[PET-OMAD-S (machine-learned potential)] cubic Cs₂SnI₆ in Fm3̄m, #225, -2% uniaxial strain along [001]: mean atomic volume = 42.4 A^3/atom [lab value: unstrained Cs2SnI6 (Fm-3m): volume 43.67 Å³/atom (293 K, diffraction)]
[vdW-DF-cx] cubic BaZrO₃, -2.4% uniaxial strain along [110], other dimensions held: average electron effective mass = 0.46 m₀
[PET-MAD-S 1.6 (machine-learned potential)] orthorhombic Al₃P₂As in Imm2, #44: mean atomic volume = 21.3 A^3/atom
[DFT (PBE)] rutile NbO2 in P42/mnm, at 6 GPa: calculated energy band gap = 0.00 eV [lab value: NbO2 (I41/a) at ambient pressure: band gap 0.88 eV]
[DFT (PBEsol)] trigonal HfSnS₃Se in P3m1, #156, +2.4% uniaxial strain along [1-100]: calculated energy band gap = 0.38 eV
[DFT (PBE)] fcc Co: elastic constant C12 = 174.6 GPa, elastic constant C44 = 148.2 GPa, max. atomic spin moment ms = 1.746 μ_B, Poisson's ratio (Voigt–Reuss–Hill average) = 0.292, vL (polycrystal) = 6.321 km s⁻¹, aggregate shear-wave velocity VS = 3.429 km s⁻¹ [lab value: C12 160 GPa (298 K), C44 92 GPa (298 K), Poisson's ratio 0.337 (β (fcc), 298 K); Co (P63/mmc): transverse speed of sound 3.04 km/s; Co (cubic close-packed (fcc), nanocrystalline, Fm-3m): ordered moment 1.8 μB (film, 21.6 nm, for Co, 300 K, SQUID magnetometry); Co (fcc + hcp): longitudinal speed of sound 5.749 km/s (polycrystal, cast, mixed 33% fcc and 67% hcp)]
[WC] monoclinic RuCoPd₂Si₈ in P2/m, #10, at 2.5 GPa: electronic density of states near the Fermi level (within about 0.4 eV) = 0.281 states/eV per atom
[DFT (PBE)] orthorhombic CeNi₄Ge in Cmmm, #65: formation enthalpy = -0.49 eV per atom
[MACE-MPA-0 (machine-learned potential)] monoclinic AlLuTa₂O₈ in P2, #3: formation enthalpy = -3.25 eV per atom
[DFT (PBEsol)] MgCu2-type SrAl2 in Fd-3m: electronic density of states near the Fermi level (within about 0.2 eV) = 0.512 states/eV per atom
[GW (G0W0 from PBE)] rhombohedral Cu₂O in R3̄m, #166: calculated energy band gap = 2.16 eV [lab value: Cu2O (phase not stated): band gap 2.0 eV (direct, approximate value)]
[GLLB-SC] orthorhombic GeSi₂O₆ in C222, #21, -1% uniaxial strain along [100]: average electron effective mass = 0.59 m₀
[PET-OMat-S (machine-learned potential)] trigonal ordered ZnS₀.₆₂₅Se₀.₃₇₅ in P3m1, #156: lowest zone-center optical phonon frequency (negative if imaginary) = 28.98 cm-1
[DFT (PBEsol)] monoclinic MoSnPt₂S₈ in C2/m, #12: calculated energy band gap = 0.00 eV
[hybrid DFT (HSE06)] AuF₂, 2D sheet: calculated energy band gap = 0.00 eV
[PET-OMat-S (machine-learned potential)] HfRuN2 in P4/mmm: mean atomic volume = 10.8 A^3/atom
[PBE+D3(BJ)] alpha-Bi₂Se₃ (remark: without LO-TO splitting): top zone-centre optical mode = 178 cm-1 [lab value: highest zone-centre phonon 173 cm⁻¹ (Raman)]
[DFT (PBE)] tetragonal ordered Hf₀.₂₅Zr₀.₇₅C in P4/mmm, #123, +1% biaxial strain in the (001) plane: electronic density of states near the Fermi level (within about 0.2 eV) = 0.147 states/eV per atom
[GW (G0W0 from PBE)] rock-salt CaTe in Fm-3m, +1% uniaxial strain along [001]: calculated lowest direct bandgap = 3.949 eV
[SCAN] cubic Sr₂CdOsO₆ in Fm3̄m, #225: calculated energy band gap = 0.00 eV
[DFT (PBEsol)] trigonal CoNi₅O₆ in P3̄m1, #164: unit-cell edge length a = 2.903 Å, unit-cell parameter c = 14.47 Å, theoretical density = 7.052 g/cm^3, ⟨dNN⟩ = 2.061 Å, shortest Co–X distance (X in the first shell) = 2.095 Å, longest Co–X distance (X = first-shell neighbor) = 2.095 Å
[MACE-MPA-0 (machine-learned potential)] hexagonal GdHgTl in P6₃/mmc, #194: arithmetic mean of the Voigt and Reuss shear moduli = 21.41 GPa, E_Hill = 55.81 GPa, elastic constant C11 = 82.75 GPa, elastic constant C12 = 46.96 GPa, elastic constant C13 = 25.94 GPa, elastic constant C33 = 69.25 GPa
[WC] cubic Sr₂MgReO₆ in Fm3̄m, #225, at 20 GPa: electronic density of states near the Fermi level (within about 0.2 eV) = 0.396 states/eV per atom
[DFT (PBEsol)] orthorhombic WNbMo₂ in Imm2, #44: mean atomic volume = 15.9 A^3/atom
[DFT (PBEsol)] cubic Fe in Im3̄m, #229: mean atomic volume = 11.0 A^3/atom [lab value: volume 11.78 Å³/atom (diffraction)]
[PBE+D3(BJ)] CdSCl in P21/m (remark: without LO-TO splitting): top zone-centre optical mode = 321 cm-1
[DFT-LDA] hexagonal CdS in P6̄m2, #187 (remark: doubtful): electronic density of states near the Fermi level (within about 0.4 eV) = 0.238 states/eV per atom
[optB88-vdW] orthorhombic ordered W₀.₇₅Mo₀.₂₅S₂ in Imm2, #44, -1% uniaxial strain along [100]: hole eff. mass (directional harmonic avg.) = 0.729 m₀, strain-induced change in total energy = 1.308 meV/atom, σ (uniaxial, tension positive) = -2.320 GPa
[DFT (PBEsol)] hexagonal HfWN₂ in P6̄m2, #187: lowest zone-center optical phonon frequency (negative if imaginary) = 133.8 cm-1
[DFT (PBEsol)] Ba3B6Ge2O16 in P-1: unit-cell edge length a = 5.097 Å, unit-cell edge length b = 7.646 Å, unit-cell parameter c = 8.634 Å, theoretical density = 4.556 g/cm^3, ⟨dNN⟩ = 1.600 Å, shortest O–X distance (X in the first shell) = 1.343 Å
[MS2] half-Heusler HfNiSn in F4̄3m, #216: mean atomic volume = 18.3 A^3/atom [lab value: volume 18.77 Å³/atom (diffraction)]
[DFT (PBE)] monoclinic ScYSi₂O₇ in C2, #5 (remark: without LO-TO splitting): top zone-centre optical mode = 1026 cm-1